We ran WC on VC [P-6m2] (-1% biaxial strain in the (0001) plane) and found that its volume is 9.0 Å3/atom. In experiments on unstrained VC (Fm-3m), the volume is 9.14 Å³/atom (diffraction).
We ran GFN1-xTB (tight binding) on SnSi2 [C2/m] and found that its volume is 24.9 Å3/atom.
We ran PBE on BiGaPb₆ [R-3m] and found that its volume is 30.5 Å3/atom.
When Cs2Sr8Si3S5 [Fmm2] is calculated with r2SCAN, the volume is 33.2 Å3/atom.
We ran PET-MAD-S 1.6 (machine-learned potential) on Cu6Sn5 [C2/c] (-1% biaxial strain in the (001) plane) and found that its volume is 17.5 Å3/atom. In the lab, unstrained Cu6Sn5 (C2/c) shows a volume of 17.78 Å³/atom (diffraction).
We ran PBE on KLaO₆Ti₂ [Amm2] and found that its volume is 12.3 Å3/atom.
We ran PET-OMAD-S (machine-learned potential) on Cu2S [Pn-3m] and found that its volume is 19.3 Å3/atom. Experimentally, Cu2S (P43212) has a volume of 15.02 Å³/atom (diffraction).
We ran LDA on AgGaSSe [R3m] and found that its volume is 19.6 Å3/atom.
When 1T-iron(II) chloride [P-3m1] is calculated with LDA, the volume is 18.5 Å3/atom. Measurements on FeCl2 (R-3m) find a volume of 21.91 Å³/atom (diffraction).
We ran PBEsol on anatase-type stannic oxide and found that its volume is 13.8 Å3/atom. Experimentally, SnO2 (P42/mnm) has a volume of 11.91 Å³/atom (diffraction).
We ran PET-MAD-S 1.6 (machine-learned potential) on Al₃C₄Ta₂ [P6₃/mmc] (+1% uniaxial deformation along [1-100]) and found that its volume is 11.2 Å3/atom.
When Na₃InF₆ (sodium hexafluoroindate) [Fm-3m] is calculated with MACE-MPA-0 (machine-learned potential), the volume is 16.0 Å3/atom.
We ran SevenNet-0 (machine-learned potential) on InCuO [Aem2] and found that its volume is 17.2 Å3/atom.
We ran rVV10 on CGeSnTa [R3m] and found that its volume is 20.7 Å3/atom.
We ran r2SCAN on NbW3Mo2 [Amm2] and found that its volume is 16.2 Å3/atom.
We ran rev-vdW-DF2 on MoS₂Te₂Ti [P-6m2] (under biaxial strain of +1% in the (0001) plane) and found that its volume is 21.7 Å3/atom.
We ran rVV10 on α-germanium monoselenide and found that its volume is 25.0 Å3/atom. Experiment gives it a volume of 22.57 Å³/atom (diffraction).
When cubic SrSnO3 [Pm-3m] is calculated with rigid-ion Morse (force field), the volume is 13.5 Å3/atom. As measured, SrSnO3 (Pnma) has a volume of 13.13 Å³/atom (diffraction).
We ran PBE on matlockite-type BaClF [P4/nmm] and found that its volume is 24.0 Å3/atom. In the lab, it shows a volume of 23.56 Å³/atom (diffraction).
We ran r2SCAN on NbO₈W₃ [Cm] and found that its volume is 12.4 Å3/atom.
We ran SevenNet-0 (machine-learned potential) on CdMg₂Te₄Zn [P3m1] (ordered P3m1 structure with 10% unlike-atom pairs) and found that its volume is 33.7 Å3/atom.
We ran PBE on AlAsBSb [R3m] and found that its volume is 21.1 Å3/atom.
When HfSe₄Sn [P4/mmm] (at 4 gigapascals) is calculated with PET-MAD-S 1.6 (machine-learned potential), the volume is 23.3 Å3/atom.
We ran PET-OMat-S (machine-learned potential) on KO₃Pd₂ [R-3m] and found that its volume is 17.3 Å3/atom. In the lab, it shows a volume of 16.66 Å³/atom (293 K, diffraction).